First-principles data

## La₂NiCu₃ [Pmm2]
DFT (r2SCAN) results
bulk modulus: 76 GPa

## Pt8Si [I4/mmm]
DFT (r2SCAN) results
bulk modulus: 267 GPa

## triclinic FeVO4 [P-1]
r2SCAN+U results
bulk modulus: 97 GPa
measured: bulk modulus 80 GPa (give or take 4, by x-ray diffraction under pressure, on a single crystal)

## Zr₈VSn₂ [Immm]
DFT (r2SCAN) results
bulk modulus: 98 GPa

## PHSF₂ [P2₁/c]
r2SCAN+rVV10 results
bulk modulus: 10 GPa

## TbPO₄ (terbium phosphate) [I4₁/amd]
DFT (r2SCAN) results
bulk modulus: 154 GPa

## HfNiP [Pnma]
DFT (r2SCAN) results
bulk modulus: 202 GPa

## HfNiAs [Pnma]
DFT (r2SCAN) results
bulk modulus: 179 GPa

## La₂PI₂ [P3̄m1]
r2SCAN+rVV10 results
bulk modulus: 28 GPa

## ordered Zr₀.₅Ti₀.₅Te₂ [C2/m]
r2SCAN+rVV10 results
bulk modulus: 29 GPa

## ScRu3Sn2 [P-3m1]
DFT (r2SCAN) results
bulk modulus: 190 GPa

## Zr₆IrGa₂ [P6̄2m]
DFT (r2SCAN) results
bulk modulus: 116 GPa

## LaAuGe [P6₃/mmc]
DFT (r2SCAN) results
bulk modulus: 88 GPa

## CuGaS2 [Pmn21]
DFT (r2SCAN) results
bulk modulus: 78 GPa
measured: CuGaS2 (gallite, I-42d): bulk modulus 96 GPa (isothermal, static compression)

## AsSO₅ [P1̄]
DFT (r2SCAN) results
bulk modulus: 56 GPa

## MnCr2Te6 [C2/m]
r2SCAN+rVV10 results
bulk modulus: 36 GPa